Calculations on the (010) face of Pt3Se4Te2 [C2/m] (7.7 Å thick) with r²SCAN+rVV10 yield a density of states within about 0.2 eV of the Fermi level of 0.468 states/eV per atom. Calculations on the (11-20) surface of TlBiSeTe [R3m] (8.7 Å film) with DFT-LDA yield an ionization potential of 4.8 eV. Calculations on the (110) face of stishovite (SiO2) [P42/mnm] (8.9 Å thick) with non-SCC DFTB (tight binding) yield a surface energy of 0.7 J/m2. As measured, SiO2 (amorphous) has a mean surface energy of 0.26 J/m² (296 K, total surface energy (enthalpy), heat of solution). Calculations on Cl substituting for S (next to 3 Ta) in TaMoS4 [P-6m2] (1 in 16) with PBE+D3(BJ) yield a lattice constant a of 3.224 Å, a lattice constant c of 12.08 Å, a mean distance from the doped site to its 3 nearest neighbours of 2.538 Å and a change in volume per atom of 0.333 %. With PBEsol+D3(BJ), we obtain for a substitutional aluminum impurity at the gallium site in ordered In0.75Ga0.25Se0.5S0.5 [P3m1] (-3% (0001) epitaxial strain, dopant fraction 1/4) (remark: doubtful: it includes the strain energy of another functional's geometry) a substitution energy of -0.2 eV. Calculations on a sheet of Ga2TeSe [R3m] (2 layers) with DFT-LDA yield a computed band gap of 0.9 eV. Experiment gives GaTe0.5Se0.5 (alloy, monoclinic, C2/m) a band gap of 1.8 eV (nanostructure, photoluminescence). With rev-vdW-DF2, we obtain for a neutral missing nitrogen atom (site 1 of 2) in BN [P-6m2] (36-atom supercell) a net spin moment of the cell of 0.998 μB and a largest spin moment on one atom of 0.093 μB. With DFT-LDA, we obtain for the (111) face of diamond (C) (slab thickness 10.3 Å, H-passivated) an electron affinity of 1.0 eV. Calculations on ordered SrZr0.5Ti0.5O3 [P4/mmm] with GGA-PBEsol yield a formation energy of -3.3 eV/atom. With HSE06 hybrid DFT, we obtain for SnCs4TeS3 [R3m] (remark: doubtful: it includes the strain energy of another functional's geometry) an energy of mixing from Cs4SnS4 and Cs4SnTe4 in the P-43m structure of 19.34 meV/atom. Calculations on the (010) surface of GeSiN2O [Cm] (7.5 Å film) with PBE+D3(BJ) (remark: doubtful: it includes the strain energy of another functional's geometry) yield a surface energy of 2.1 J/m2. With r2SCAN meta-GGA, we obtain for a substitutional calcium impurity at the lanthanum site in LaB6 [Pm-3m] (substituted fraction x = 1/4) a lattice constant a of 4.148 Å, a mean distance from the doped site to its 24 nearest neighbours of 3.049 Å and a change in volume per atom of -0.298 %. Calculations on ordered Sn0.125Ge0.625Si0.25 [P3m1] with GFN1-xTB (tight binding) yield a density of states within about 0.4 eV of the Fermi level of 0.098 states/eV per atom. Calculations on the (010) face of MnP-type PdGe (7.2 Å thick) with GGA-PBE yield a density of states within about 0.4 eV of the Fermi level of 0.436 states/eV per atom. Calculations on BiSbSeTe2 [C2/m] with GLLB-SC yield a computed band gap of 0.4 eV. With SevenNet-l3i5 (machine-learned potential), we obtain for O substituting for C in Ti2CN [R-3m] (1 in 7) a substitution energy of -3.5 eV. With r2SCAN meta-GGA, we obtain for the neutral hydrogen interstitial in ordered TiSi0.5Ge0.5 [Pmmm] (32-atom supercell, referenced to the pure elements) (remark: doubtful: it includes the strain energy of another functional's geometry) a formation energy of 0.8 eV. Calculations on ordered Si1.5Ge1.5N4 [Pm] with r2SCAN meta-GGA yield a computed widest gap near the Fermi level of 3.635 eV and a computed gap between filled and empty levels of 3.635 eV. Calculations on wurtzite AlP with GGA-PBE yield a mean electronic relative permittivity of 8.199. In the lab, AlP (F-43m) shows an electronic permittivity of 7.54. With GGA-PBEsol, we obtain for a neutral tellurium antisite on the gallium site in rock-salt GaTe (32-atom supercell) a density of states within about 0.4 eV of the Fermi level of 0.388 states/eV per atom. With GGA-PBEsol, we obtain for the (100) face of NiPdSi2 [Pmn21] (5.1 Å thick) a work function of 4.6 eV. With GGA-PBE, we obtain for the (010) face of Sc2YN3 [C2/m] (9.9 Å thick) a surface energy of 2.1 J/m2. Calculations on a film with its surfaces parallel to the (001) planes of VHfGe (thickness ≈ 7 Å, indices referred to the ordered cell, Ga substituted for the outermost Ge) with GGA-PBEsol yield a density of states within about 0.2 eV of the Fermi level of 0.725 states/eV per atom. With GGA-PBE, we obtain for a substitutional selenium impurity at the sulfur site in a sheet of GaS (substituted fraction x = 1/18) an electron affinity of 4.0 eV.